Formula; Symmetry; System; Theory; Result; measured
TiSiO4 (titanium orthosilicate); F-43m; -; PBEsol; "modulus of rigidity (Hill average) 25.66 GPa; VRH-averaged elastic modulus E 71.69 GPa; elastic stiffness coefficient c11 138.6 GPa; elastic stiffness coefficient c12 104.6 GPa; elastic stiffness coefficient c44 33.86 GPa; isotropic Poisson ratio (VRH) 0.397"; -
Na2Tl; P6/mmm; -; PBEsol; "modulus of rigidity (Hill average) 7.08 GPa; VRH-averaged elastic modulus E 18.54 GPa; elastic stiffness coefficient c11 28.89 GPa; elastic stiffness coefficient c12 11.91 GPa; elastic stiffness coefficient c13 3.62 GPa; elastic stiffness coefficient c33 52.19 GPa"; -
GeO7Sc2Si; Cm; -; SevenNet-0+D3(BJ) (machine-learned potential); "modulus of rigidity (Hill average) 56.32 GPa; VRH-averaged elastic modulus E 149.0 GPa; isotropic Poisson ratio (VRH) 0.323; longitudinal sound velocity vl (polycrystalline) 7.550 km/s; speed of sound (shear waves, polycrystal) 3.863 km/s; Debye temperature from elastic constants 561.1 K"; -
rock-salt LiCl; Fm-3m; -; PET-OMAD-S (machine-learned potential); "modulus of rigidity (Hill average) 23.37 GPa; VRH-averaged elastic modulus E 57.05 GPa; elastic stiffness coefficient c11 62.24 GPa; elastic stiffness coefficient c12 19.94 GPa; elastic stiffness coefficient c44 24.98 GPa; isotropic Poisson ratio (VRH) 0.221"; shear modulus = 19.23 GPa (rock salt, 295 K, Hill average of single-crystal constants, ultrasonic pulse), Young's modulus = 47.97 GPa (NaCl structure, polycrystal, 298 K, Voigt-Reuss-Hill average of single-crystal constants, from single-crystal elastic constants), C11 = 49.4 GPa (single crystal, 300 K), C12 = 23.1 GPa (single crystal, 295 K), C44 = 24.95 GPa (single crystal, 295 K), Poisson's ratio = 0.217 (rock salt, 300 K, Hill average of measured single-crystal constants, ultrasonic pulse)
HgMg3S3Se; Pm; -; PET-OMat-S+D3(BJ) (machine-learned potential); "modulus of rigidity (Hill average) 15.95 GPa; VRH-averaged elastic modulus E 43.65 GPa; isotropic Poisson ratio (VRH) 0.369; longitudinal sound velocity vl (polycrystalline) 4.437 km/s; speed of sound (shear waves, polycrystal) 2.024 km/s; Debye temperature from elastic constants 235.7 K"; -
InS3Sc3Se3; R3m; -; PET-OMAD-S+D3(BJ) (machine-learned potential); "modulus of rigidity (Hill average) 21.72 GPa; VRH-averaged elastic modulus E 56.64 GPa; elastic stiffness coefficient c11 105.8 GPa; elastic stiffness coefficient c12 40.82 GPa; elastic stiffness coefficient c13 22.92 GPa; elastic stiffness coefficient c33 65.93 GPa"; -
GeSi7; P-4m2; -; PBEsol; "modulus of rigidity (Hill average) 59.95 GPa; VRH-averaged elastic modulus E 147.4 GPa; elastic stiffness coefficient c11 178.4 GPa; elastic stiffness coefficient c12 33.95 GPa; elastic stiffness coefficient c13 60.26 GPa"; -
ZrGeO4 (zirconium germanate); I-4m2; -; LDA; "modulus of rigidity (Hill average) 56.45 GPa; VRH-averaged elastic modulus E 154.2 GPa; elastic stiffness coefficient c11 330.7 GPa; elastic stiffness coefficient c12 106.8 GPa; elastic stiffness coefficient c13 145.4 GPa"; -
Ge3N8Zr3; R-3m; -; SevenNet-0 (machine-learned potential); "modulus of rigidity (Hill average) 76.42 GPa; VRH-averaged elastic modulus E 205.3 GPa; elastic stiffness coefficient c11 323.8 GPa; elastic stiffness coefficient c12 162.8 GPa; elastic stiffness coefficient c13 159.7 GPa; elastic stiffness coefficient c33 351.6 GPa"; -
CdZnO2; P3m1; -; PET-OMAD-S (machine-learned potential); "modulus of rigidity (Hill average) 26.53 GPa; VRH-averaged elastic modulus E 73.96 GPa; elastic stiffness coefficient c11 145.5 GPa; elastic stiffness coefficient c12 94.34 GPa; elastic stiffness coefficient c13 92.54 GPa; elastic stiffness coefficient c33 207.5 GPa"; -
ZrSiTe; P4/nmm; -; LDA; "modulus of rigidity (Hill average) 49.51 GPa; VRH-averaged elastic modulus E 118.2 GPa; elastic stiffness coefficient c11 206.8 GPa; elastic stiffness coefficient c12 51.41 GPa; elastic stiffness coefficient c13 52.06 GPa; elastic stiffness coefficient c33 44.20 GPa"; -
Ge4SiSn; P3m1; -; PBE; "modulus of rigidity (Hill average) 37.86 GPa; VRH-averaged elastic modulus E 93.08 GPa; elastic stiffness coefficient c11 110.0 GPa; elastic stiffness coefficient c12 33.11 GPa; elastic stiffness coefficient c13 26.56 GPa; elastic stiffness coefficient c33 123.8 GPa"; -
Pd2IrNiGe2; P-6m2; -; PET-OMat-S (machine-learned potential); "modulus of rigidity (Hill average) 39.05 GPa; VRH-averaged elastic modulus E 109.0 GPa; elastic stiffness coefficient c11 272.9 GPa; elastic stiffness coefficient c12 194.4 GPa; elastic stiffness coefficient c13 128.2 GPa; elastic stiffness coefficient c33 187.5 GPa"; -
SnTi3; Pm-3m; -; PET-OMat-S (machine-learned potential); "modulus of rigidity (Hill average) 26.39 GPa; VRH-averaged elastic modulus E 72.44 GPa; elastic stiffness coefficient c11 102.0 GPa; elastic stiffness coefficient c12 91.15 GPa; elastic stiffness coefficient c44 64.37 GPa; isotropic Poisson ratio (VRH) 0.373"; -
GePt4Si; C2/m; -; PET-OMat-S (machine-learned potential); "modulus of rigidity (Hill average) 54.77 GPa; VRH-averaged elastic modulus E 149.7 GPa; isotropic Poisson ratio (VRH) 0.366; longitudinal sound velocity vl (polycrystalline) 4.182 km/s; speed of sound (shear waves, polycrystal) 1.920 km/s; Debye temperature from elastic constants 253.5 K"; -
Ba2O6SnZr; P4/mmm; -; SevenNet-l3i5 (machine-learned potential); "modulus of rigidity (Hill average) 89.26 GPa; VRH-averaged elastic modulus E 222.3 GPa; elastic stiffness coefficient c11 274.2 GPa; elastic stiffness coefficient c12 77.69 GPa; elastic stiffness coefficient c13 81.66 GPa; elastic stiffness coefficient c33 279.0 GPa"; -
AlCNbTi; P-6m2; P-6m2 ordered phase, 0% dissimilar pairs; PET-MAD-S 1.6 (machine-learned potential); "modulus of rigidity (Hill average) 116.4 GPa; VRH-averaged elastic modulus E 279.3 GPa; highest zone-center phonon frequency of the computed cell 623.5 cm^-1; total energy with respect to the P-3m1-ordered phase -0.780 meV/atom; isotropic Poisson ratio (VRH) 0.200; longitudinal sound velocity vl (polycrystalline) 7.692 km/s"; -
Ta2NbC3; I4/mmm; -; PET-OMat-S (machine-learned potential); "modulus of rigidity (Hill average) 175.4 GPa; VRH-averaged elastic modulus E 441.3 GPa; elastic stiffness coefficient c11 531.1 GPa; elastic stiffness coefficient c12 246.1 GPa; elastic stiffness coefficient c13 141.7 GPa; elastic stiffness coefficient c33 615.4 GPa"; -
BeZnSeTe; P3m1; -; MACE-MPA-0 (machine-learned potential); "modulus of rigidity (Hill average) 26.55 GPa; VRH-averaged elastic modulus E 69.01 GPa; elastic stiffness coefficient c11 88.85 GPa; elastic stiffness coefficient c12 44.69 GPa; elastic stiffness coefficient c13 31.91 GPa; elastic stiffness coefficient c33 123.2 GPa"; -
Mg2GeSiN4; Pc; -; PET-MAD-S 1.6+D3(BJ) (machine-learned potential); "modulus of rigidity (Hill average) 100.9 GPa; VRH-averaged elastic modulus E 252.3 GPa"; -
Zn6S2Se3Te; P3m1; -; Stillinger-Weber (force field); "modulus of rigidity (Hill average) 33.78 GPa; VRH-averaged elastic modulus E 89.33 GPa; elastic stiffness coefficient c11 144.5 GPa; elastic stiffness coefficient c12 69.81 GPa; elastic stiffness coefficient c13 53.25 GPa; elastic stiffness coefficient c33 119.3 GPa"; -
BiLiO12V4; P-1; -; CHGNet 0.3.0+D3(BJ) (machine-learned potential); "modulus of rigidity (Hill average) 26.88 GPa; VRH-averaged elastic modulus E 70.84 GPa; isotropic Poisson ratio (VRH) 0.318; longitudinal sound velocity vl (polycrystalline) 4.597 km/s; speed of sound (shear waves, polycrystal) 2.377 km/s; Debye temperature from elastic constants 347.4 K"; -
antiperovskite AlCLa3; -; -; PET-MAD-S 1.6 (machine-learned potential); "modulus of rigidity (Hill average) 42.17 GPa; VRH-averaged elastic modulus E 104.2 GPa; elastic stiffness coefficient c11 130.2 GPa; elastic stiffness coefficient c12 33.51 GPa; elastic stiffness coefficient c44 38.49 GPa; isotropic Poisson ratio (VRH) 0.236"; -
SSeTi; P3m1; at the lattice parameters of HfSSe; rev-vdW-DF2; "modulus of rigidity (Hill average) 16.43 GPa; VRH-averaged elastic modulus E 36.40 GPa; elastic stiffness coefficient c11 78.43 GPa; elastic stiffness coefficient c12 10.30 GPa; elastic stiffness coefficient c13 -0.54 GPa"; -
zinc-blende SiGe; F-43m; -; PBE; "modulus of rigidity (Hill average) 55.32 GPa; VRH-averaged elastic modulus E 133.1 GPa; E − E(P3m1) -8.51 meV/atom"; -
PtS4Ti; P3m1; -; MACE-MPA-0+D3(BJ) (machine-learned potential); "modulus of rigidity (Hill average) 27.50 GPa; VRH-averaged elastic modulus E 70.66 GPa; elastic stiffness coefficient c11 162.7 GPa; elastic stiffness coefficient c12 54.80 GPa; elastic stiffness coefficient c13 17.88 GPa; elastic stiffness coefficient c33 59.83 GPa"; -
LiNaO6Ta2; R32; -; SevenNet-l3i5 (machine-learned potential); "modulus of rigidity (Hill average) 79.64 GPa; VRH-averaged elastic modulus E 199.4 GPa; elastic stiffness coefficient c11 249.7 GPa; elastic stiffness coefficient c12 57.32 GPa; elastic stiffness coefficient c13 89.07 GPa; elastic stiffness coefficient c33 238.2 GPa"; -
MgGeO3 (magnesium metagermanate); R-3; at the lattice parameters of MgSnO3; PET-MAD-S 1.6+D3(BJ) (machine-learned potential); "modulus of rigidity (Hill average) 66.09 GPa; VRH-averaged elastic modulus E 160.5 GPa; elastic stiffness coefficient c11 226.7 GPa; elastic stiffness coefficient c12 71.57 GPa; elastic stiffness coefficient c13 15.17 GPa; elastic stiffness coefficient c33 196.8 GPa"; -
N2NbTi; P4/mmm; at the lattice parameters of HfTiN2; SevenNet-0 (machine-learned potential); "modulus of rigidity (Hill average) 92.48 GPa; VRH-averaged elastic modulus E 248.2 GPa; elastic stiffness coefficient c11 381.1 GPa; elastic stiffness coefficient c12 273.2 GPa; elastic stiffness coefficient c13 133.3 GPa; elastic stiffness coefficient c33 513.2 GPa"; -
Ge3N8Si2Ti; Pm; -; PET-MAD-S 1.6 (machine-learned potential); "modulus of rigidity (Hill average) 75.24 GPa; VRH-averaged elastic modulus E 199.8 GPa; isotropic Poisson ratio (VRH) 0.328; longitudinal sound velocity vl (polycrystalline) 8.239 km/s; speed of sound (shear waves, polycrystal) 4.170 km/s; Debye temperature from elastic constants 609.6 K"; -
LaNiAg; P-62m; -; PET-OMat-S (machine-learned potential); "modulus of rigidity (Hill average) 23.09 GPa; VRH-averaged elastic modulus E 62.49 GPa; elastic stiffness coefficient c11 91.68 GPa; elastic stiffness coefficient c12 50.10 GPa; elastic stiffness coefficient c13 64.14 GPa; elastic stiffness coefficient c33 106.7 GPa"; -
InTe (indium monotelluride); Pnnm; -; MACE-MPA-0 (machine-learned potential); "modulus of rigidity (Hill average) 10.03 GPa; VRH-averaged elastic modulus E 25.57 GPa; isotropic Poisson ratio (VRH) 0.275; longitudinal sound velocity vl (polycrystalline) 2.332 km/s; speed of sound (shear waves, polycrystal) 1.300 km/s; Debye temperature from elastic constants 133.1 K"; InTe (I4/mcm): Debye temperature = 169 K (single crystal, calorimetric, T^3 term of the specific heat)